Calculated properties

- hibonite (calcium hexaaluminate), N<sub>O</sub> defect: the study of a defect (r2SCAN, against HSE06's band edges) ΔE<sub>f</sub> of the defect at midgap under optimal growth conditions for its formation 0.61 eV
- Hf2Al3C4 (P63/mmc), (0001) surface: RPBE (remark: on the Al side of (0001), next to Al and C) RPBE energy barrier for dissociative chemisorption of N<sub>2</sub>(g) 1.95 eV, transition-state energy E<sub>TS</sub> for dissociative adsorption of N<sub>2</sub> with the RPBE functional 1.95 eV
- Sc3Hf2N4 (C2/m), (001) surface: r2SCAN surface energy per unit area 2.16 J m-2
- NbP (P63/mmc), (10-10) surface: r2SCAN electron work function 3.61 eV
- silver niobium sulfide (Ag<sub>3</sub>NbS<sub>4</sub>) (Pmn2<sub>1</sub>): r2SCAN modulus of rigidity 9 GPa, Young's modulus of elasticity 27 GPa
- ordered Mg<sub>0.25</sub>Hg<sub>0.75</sub>Te (P-43m): r2SCAN+rVV10 D<sub>calc</sub> 6.86 g/cm3, decomposition energy ΔE<sub>d</sub> (compound minus competing phases) 13 meV per atom, cohesive energy of the solid 2.12 eV per atom
- Hf<sub>3</sub>H<sub>2</sub>S<sub>2</sub> (I4<sub>1</sub>/acd): r2SCAN compression modulus 139 GPa
- WC (tungsten carbide) (P6<sub>3</sub>/mmc), no spin: r2SCAN heat of formation 0.06 eV per atom [lab value: WC (P-6m2): formation enthalpy = -40.2 kJ/mol (298 K)]
- Sr<sub>2</sub>Ca<sub>3</sub>Si<sub>2</sub>N<sub>6</sub> (C2/m): r2SCAN r2SCAN-calculated ε<sub>inf</sub> 4.84
- Li<sub>2</sub>Sb(AsF<sub>6</sub>)F<sub>6</sub> (R-3): G0W0 with spin-orbit coupling computed energy gap 10.82 eV
- CaSc<sub>2</sub>O<sub>4</sub> (calcium scandate) (Fd-3m): r2SCAN mean atomic volume 13.3 Å^3/atom [lab value: CaSc2O4 (Pnma): volume = 12.20 Å³/atom (diffraction)]
- Y<sub>2</sub>Te<sub>5</sub>O<sub>13</sub> (P-1): G0W0 with spin-orbit coupling computed energy gap 4.84 eV
- gadolinium zirconium tantalum oxide (Gd<sub>7</sub>ZrTa<sub>8</sub>O<sub>32</sub>) (C2): r2SCAN heat of formation -3.46 eV per atom
- lanthanum gold silicide (LaAu<sub>2</sub>Si<sub>2</sub>) (I4/mmm): r2SCAN mean atomic volume 19.6 Å^3/atom [lab value: volume = 19.15 Å³/atom (diffraction)]
- intermetallic Fe<sub>4</sub>Pt<sub>5</sub> (I4/mmm), (301)-oriented surface: learned potential, on a structure that it relaxed and DFT didn't machine-learning force field (MLFF) adsorption energy ΔE<sub>ads</sub> of O at a geometry relaxed only with the MLFF 0.11 eV, MLIP adsorption energy of CO at the MLIP-relaxed geometry, without DFT relaxation -1.54 eV, adsorption energy difference (O minus CO) from a machine-learning interatomic potential at its own optimized geometry without DFT reoptimization 1.65 eV
- intermetallic Pd<sub>2</sub>Ag<sub>4</sub>Sn (Cmmm): r2SCAN+rVV10 modulus of rigidity 36 GPa, Young's modulus of elasticity 98 GPa
- Sn<sub>4</sub>SF<sub>6</sub> (R3): G0W0@r2SCAN (with r2SCAN's spin-orbit coupling added) computed min. direct gap (G0W0, incl. SOC) 4.20 eV, computed difference between the direct and fundamental band gaps (G0W0+SOC) 0.19 eV
- intermetallic MoIr<sub>2</sub> (Cmcm): r2SCAN D<sub>calc</sub> 18.33 g/cm3, decomposition energy ΔE<sub>d</sub> (compound minus competing phases) 18 meV per atom, cohesive energy of the solid 6.98 eV per atom, DOS at E<sub>F</sub> 0.65 per eV per atom
- strontium niobium oxide (Sr<sub>5</sub>Nb<sub>2</sub>O<sub>10</sub>) (Pc): r2SCAN+rVV10 D<sub>calc</sub> 5.25 g/cm3, decomposition energy ΔE<sub>d</sub> (compound minus competing phases) 27 meV per atom, cohesive energy of the solid 6.23 eV per atom
- CaIr2P2 (P3221): r2SCANh computed energy gap 0.82 eV
- calcium tin oxide (Ca<sub>3</sub>SnO) (R-3m): HSE06 mean atomic volume 23.0 Å^3/atom [lab value: Ca3SnO (Pm-3m): volume = 22.59 Å³/atom (diffraction)]
- K<sub>2</sub>ZnHfSeS<sub>3</sub> (Cm): r2SCAN modulus of rigidity 23 GPa, Young's modulus of elasticity 60 GPa
- La8CuNi3O16 (C2/m): r2SCAN+U mean atomic volume 13.7 Å^3/atom
- Li<sub>4</sub>Mg<sub>2</sub>GeSe<sub>2</sub> (I-4m2): r2SCANh computed energy gap 1.32 eV